{"compound": "Zr4SiN2", "space_group": "Cmcm, #63", "method": "DFT-r2SCAN", "volume per atom [A^3/atom]": 15.4}
{"compound": "K2GeP2", "space_group": "Ibam, #72", "method": "r²SCAN+rVV10", "volume per atom [A^3/atom]": 27.9}
{"compound": "NbRu", "space_group": "P4/mmm, #123", "method": "DFT-r2SCAN", "volume per atom [A^3/atom]": 15.8, "lab value": "volume = 15.21 Å³/atom (diffraction)"}
{"compound": "MgSn(BO3)2", "space_group": "R-3, #148", "method": "r²SCAN+rVV10", "volume per atom [A^3/atom]": 9.5, "lab value": "volume = 9.55 Å³/atom (diffraction)"}